DFT results

With PBEsol, we obtain for rhombohedral TiFe₃O₆ (space group R3) a volume per atom of 9.7 Å³/atom.
Calculations on WZrSe4 (space group P3m1) (on the lattice of WPtSe4) with rVV10 yield an electronic density of states near the Fermi level (within about 0.2 eV) of 0.370 states/eV per atom.
With AM05, we obtain for Rb2NiF6 (space group Fm-3m) a theoretical band gap of 1.81 eV.
With PBEsol, we obtain for rhombohedral Co₂PtNi₂ (space group R3̄m) a unit cell dimension a of 2.571 Å, a c of 30.54 Å, a crystal density of 12.26 g cm⁻³, a mean nearest-neighbour (NN) spacing of 2.455 Å, a d_min(Pt–first shell) of 2.571 Å and a longest Pt–neighbour distance in the first coordination sphere of 2.638 Å.
Calculations on monoclinic WTaAl₆ (space group C2/m) with PET-OMAD-S (machine-learned potential) yield a volume per atom of 15.2 Å³/atom.
Calculations on orthorhombic MgHf₂O₅ (space group Cmcm) (ε = -2.4% along [010], all other strain components zero) with LDA yield a theoretical band gap of 4.82 eV.
With PBE, we obtain for orthorhombic MnFe₂Co₄Ni₅ (space group Pmm2) an electronic density of states near the Fermi level (within about 0.4 eV) of 1.007 states/eV per atom, a spin polarisation of the electronic states near the Fermi level of -36.55 % and a maximum spin magnetic moment on a single atom of 3.051 μ_B.
With CHGNet 0.3.0 (machine-learned potential), we obtain for Ni4SiGe3 (space group Pm) a volume per atom of 13.3 Å³/atom.
Calculations on TiMo (space group R-3m) with r²SCAN yield a volume per atom of 16.2 Å³/atom.
Calculations on trigonal CuZnS₂ (space group P3m1) (+3% biaxial strain parallel to (0001)) with WC yield an electronic density of states near the Fermi level (within about 0.2 eV) of 0.508 states/eV per atom and a mean carrier speed at the Fermi energy of 3.680 10⁵ m/s.
With r²SCAN, we obtain for orthorhombic Ag₅CuSn₂ (space group Pmm2) ([010] axis strained uniaxially by -0.5%) a theoretical band gap of 0.00 eV.
Calculations on SnSi5C6 (space group P3m1) (at 15 GPa) with PBEsol yield a unit cell dimension a of 3.090 Å, a c of 15.26 Å, a crystal density of 4.359 g cm⁻³, a mean nearest-neighbour (NN) spacing of 1.861 Å, a d_min(C–first shell) of 1.806 Å and a longest C–neighbour distance in the first coordination sphere of 2.012 Å.
With r²SCAN, we obtain for orthorhombic ordered Ta₁.₅Nb₁.₅Zn₂ (space group Amm2) a volume per atom of 16.4 Å³/atom.
Calculations on B2 MgSc (space group Pm3̄m) (starting from the CsCl-type structure) with PBE yield a formation energy per atom of -0.03 eV/atom.
With WC, we obtain for monoclinic RuCoNi₂Si₈ (space group P2/m) an electronic density of states near the Fermi level (within about 0.4 eV) of 0.293 states/eV per atom.
Calculations on tetragonal ordered PbZr₀.₅Ti₀.₅O₃ (space group P4mm) ([110] axis strained uniaxially by -2%) with PBEsol yield a static relative permittivity of 187.3. Experiment gives PbZr0.5Ti0.5O3 (tetragonal perovskite, mainly c-axis oriented, slight rhombohedral content, P4mm) a static permittivity of 250 (film, along c, 300 K, LCR meter).